orthorhombic FeNi2B [Pnma] (+1.5% biaxial strain in the (001) plane) was studied in SevenNet-0 (machine-learned potential), where its strain energy equals 2.990 meV/atom and its mean biaxial stress (tension positive) equals 3.267 GPa.
trigonal BAl3N2P2 [P3m1] was studied in r2SCAN meta-GGA, where its crystal density equals 2.655 g/cm³, its nearest-neighbor distance averaged over all atoms equals 1.924 Å, its unit cell dimension a equals 3.498 Å, its c-axis lattice parameter equals 10.73 Å and its ⟨dNN⟩ (B site, 4-fold coordination) equals 1.898 Å.
Within PBEsol+U+SOC, Sr2Cr2O5 [Pmmm] (spins alternating (001) planes) (remark: doubtful: it includes the strain energy of another functional's geometry) is found to have an energy referenced to the state obtained from a ferromagnetic (FM) initial guess of -72.73 meV per Cr atom.
Within vdW-DF2, Pb5ZnSe6 [C2/m] (+2% uniaxial strain along [001]) is found to have a calculated band-gap energy of 0.75 eV.
Within vdW-DF-cx, tetragonal WAlCu [I4mm] is found to have a density of states within about 0.2 eV of the Fermi energy of 0.422 states/eV per atom and an average Fermi velocity of 5.106 10⁵ m/s.
Within MVS, YMn2SnSi [I4mm] (+2% uniaxial strain along [110]) is found to have a net magnetization of 0.00 Bohr magnetons per atom.
Within DFT-LDA, C6Cl2N2S4 [P21/c] (at 4 GPa) (remark: doubtful) is found to have a directionally averaged hole effective mass (harmonic mean) of 1.412 m₀.
rhombohedral TaMo3O8 [R-3] was studied in PBEsol+SOC, where its density of states within about 0.4 eV of the Fermi energy equals 0.398 states/eV per atom, its maximum atom-resolved spin moment equals 1.928 Bohr magnetons and its maximum on-site orbital magnetic moment (absolute value) equals 0.074 Bohr magnetons.
HfNiGeSi [P4/nmm] was studied in GGA-PBEsol, where its ΔHf equals -0.68 eV per atom.
Within vdW-DF3-opt1, Pt6CuSb [P4/mmm] (P4/mmm order with 33% unlike pairs) (remark: doubtful: it includes the strain energy of another functional's geometry) is found to have an energy relative to the ordered Fm-3m structure of -10.69 meV/atom.
orthorhombic phosphorus(III) fluoride [Ama2] was studied in GW (G0W0@r²SCAN), where its calculated minimum direct band gap equals 10.56 eV and its median of the energy distribution of optical transitions equals 17.41 eV.
tetragonal Hf4FeGa [P4/mcc] was studied in r2SCAN meta-GGA, where its density of states within about 0.4 eV of the Fermi energy equals 0.955 states/eV per atom.
tetragonal MgY2 [I4/mmm] (+2.25% biaxial strain in the (100) plane) was studied in DFT-LDA, where its density of states within about 0.2 eV of the Fermi energy equals 1.480 states/eV per atom, its average Fermi velocity equals 2.113 10⁵ m/s, its strain energy equals 6.016 meV/atom and its mean biaxial stress (tension positive) equals 1.367 GPa.
L12 PtNi3 (no spin) was studied in DFT-LDA, where its density of states within about 0.4 eV of the Fermi energy equals 2.036 states/eV per atom.
Within r2SCAN meta-GGA, monoclinic Ca4FeNi2C5 [C2/m] (+3% biaxial strain in the (001) plane, other dimensions held) (remark: not the ground state) is found to have a density of states within about 0.4 eV of the Fermi energy of 0.286 states/eV per atom, a spin polarization near the Fermi level of -28.86 % and a maximum atom-resolved spin moment of 2.652 Bohr magnetons.
Within r2SCAN meta-GGA, tetragonal RuIn3 [P42/mnm] (-2.4% uniaxial strain along [100]) is found to have a volume per atom of 22.4 A^3/atom.
Within HSE06 hybrid DFT, trigonal TlNiAlF6 [P312] (+3.6% biaxial strain in the (0001) plane, other dimensions held) is found to have a nearest-neighbor distance averaged over all atoms of 1.984 Å, a shortest center-to-vertex distance in the F coordination polyhedron of 1.839 Å and a maximum distance from F to its first-shell neighbors of 2.063 Å.
Within r2SCAN meta-GGA, cubic NbV4Rh [F-43m] is found to have a unit cell dimension a of 6.989 Å, a crystal density of 7.775 g/cm³, a nearest-neighbor distance averaged over all atoms of 2.608 Å, a shortest center-to-vertex distance in the Rh coordination polyhedron of 2.898 Å and a maximum distance from Rh to its first-shell neighbors of 3.026 Å.
Within EV93, rock-salt BaS [Fm-3m] is found to have a calculated minimum direct band gap of 2.905 eV. In the lab, it shows a smallest direct gap of 3.94 eV (NaCl structure, 2 K, at X).
Within HSE06 hybrid DFT, cubic MoNi3 [Pm-3n] is found to have a ΔHf of 0.09 eV per atom.
Within DFT-LDA, hexagonal cadmium(II) selenide [P63/mmc] (started as C2/m) is found to have a K0 of 62 GPa. In the lab, CdSe (wurtzite, P63mc) shows a bulk modulus of 53 GPa.
D022 vanadium trialuminide was studied in r²SCAN-L, where its density of states within about 0.2 eV of the Fermi energy equals 0.236 states/eV per atom and its average Fermi velocity equals 2.072 10⁵ m/s.
Within SCAN, trigonal Cd4SnSiO8 [P3m1] is found to have a calculated minimum direct band gap of 1.215 eV.
Within HSE06 hybrid DFT, tetragonal Lu2HfN2S2 [I4/mmm] is found to have a calculated band-gap energy of 1.77 eV.